Relaxed structures from a DFT study of HfS2 (P-3m1) with P on 1.04% of the S sites (3.1×10²⁰ cm⁻³); bulk layered crystal, periodic array of neutral dopants, at the undoped r2SCAN+rVV10 lattice

They can include metastable forms, forms that only their symmetry keeps from distorting, and reference structures, such as a clean host or a free molecule. Many lattices were held, and may come from another functional.

A doped cell (48 Hf, 1 P and 95 S atoms, net moment 1 μB), relaxed in r2SCAN+rVV10 on the undoped crystal's lattice:
144
Lattice="7.2609 12.5762 0 -7.2609 12.5762 0 0 0 17.6403" pbc="T T T"
Hf -3.633 6.291 0
Hf 0 6.294 0.015
Hf 3.633 6.291 0
Hf -5.444 9.429 0
Hf 5.444 9.429 0
Hf -3.625 12.573 0.015
Hf 3.625 12.573 0.015
Hf -5.425 15.732 0.025
Hf -1.811 15.721 0
Hf 1.811 15.721 0
Hf 5.425 15.732 0.025
Hf 0 25.129 0.025
S -1.823 5.266 1.445
S 1.823 5.266 1.445
S -3.626 8.387 1.433
S 0 8.393 1.435
S 3.626 8.387 1.433
S -5.427 11.509 1.445
S -1.808 11.524 1.435
S 1.808 11.524 1.435
S 5.427 11.509 1.445
S -3.605 14.666 1.445
S 0 14.667 1.433
S 3.605 14.666 1.445
S -1.812 17.818 1.434
S 1.812 17.818 1.434
S 0 20.957 1.434
P 0 2.096 1.482
S 0 4.184 4.434
S -1.817 7.337 4.442
S 1.817 7.337 4.442
S -3.631 10.479 4.442
S 0 10.48 4.443
S 3.631 10.479 4.442
S -5.453 13.628 4.434
S -1.814 13.625 4.442
S 1.814 13.625 4.442
S 5.453 13.628 4.434
S -3.629 16.769 4.445
S 0 16.769 4.446
S 3.629 16.769 4.445
S -1.814 19.912 4.446
S 1.814 19.912 4.446
S 0 23.055 4.445
Hf 0 -0.002 5.878
Hf -1.817 3.145 5.878
Hf 1.817 3.145 5.878
Hf -3.631 6.289 5.877
Hf 0 6.29 5.871
Hf 3.631 6.289 5.877
Hf -5.445 9.431 5.877
Hf -1.815 9.432 5.875
Hf 1.815 9.432 5.875
Hf 5.445 9.431 5.877
Hf -3.628 12.575 5.871
Hf 0 12.576 5.875
Hf 3.628 12.575 5.871
Hf -1.814 15.72 5.877
Hf 1.814 15.72 5.877
Hf 0 18.864 5.879
S 0 2.096 7.31
S -1.811 5.24 7.307
S 1.811 5.24 7.307
S -3.629 8.385 7.311
S 0 8.382 7.307
S 3.629 8.385 7.311
S -5.444 11.531 7.307
S -1.817 11.529 7.307
S 1.817 11.529 7.307
S 5.444 11.531 7.307
S -3.632 14.669 7.307
S 0 14.671 7.311
S 3.632 14.669 7.307
S -1.817 17.815 7.312
S 1.817 17.815 7.312
S 0 20.962 7.312
S 0 4.192 10.328
S -1.815 7.335 10.327
S 1.815 7.335 10.327
S -3.632 10.481 10.327
S 0 10.48 10.325
S 3.632 10.481 10.327
S -5.446 13.624 10.328
S -1.816 13.625 10.327
S 1.816 13.625 10.327
S 5.446 13.624 10.328
S -3.631 16.768 10.328
S 0 16.769 10.329
S 3.631 16.768 10.328
S -1.815 19.912 10.329
S 1.815 19.912 10.329
S 0 23.057 10.328
Hf 0 0 11.762
Hf -1.815 3.144 11.762
Hf 1.815 3.144 11.762
Hf -3.63 6.288 11.762
Hf 0 6.288 11.761
Hf 3.63 6.288 11.762
Hf -5.445 9.432 11.762
Hf -1.815 9.432 11.759
Hf 1.815 9.432 11.759
Hf 5.445 9.432 11.762
Hf -3.63 12.576 11.761
Hf 0 12.576 11.759
Hf 3.63 12.576 11.761
Hf -1.815 15.72 11.762
Hf 1.815 15.72 11.762
Hf 0 18.864 11.762
S 0 2.096 13.195
S -1.814 5.24 13.195
S 1.814 5.24 13.195
S -3.63 8.385 13.193
S 0 8.385 13.192
S 3.63 8.385 13.193
S -5.446 11.529 13.195
S -1.815 11.528 13.192
S 1.815 11.528 13.192
S 5.446 11.529 13.195
S -3.631 14.672 13.195
S 0 14.671 13.193
S 3.631 14.672 13.195
S -1.816 17.816 13.194
S 1.816 17.816 13.194
S 0 20.961 13.194
S 0 4.177 16.24
S -1.812 7.335 16.207
S 1.812 7.335 16.207
S -3.63 10.484 16.207
S 0 10.48 16.201
S 3.63 10.484 16.207
S -5.459 13.632 16.24
S -1.818 13.622 16.207
S 1.818 13.622 16.207
S 5.459 13.632 16.24
S -3.616 16.776 16.213
S 0 16.768 16.205
S 3.616 16.776 16.213
S -1.815 19.912 16.205
S 1.815 19.912 16.205
S 0 23.04 16.213
Hf -1.815 9.432 17.634
Hf 1.815 9.432 17.634
Hf 0 12.576 17.634
Hf 0 18.864 17.638
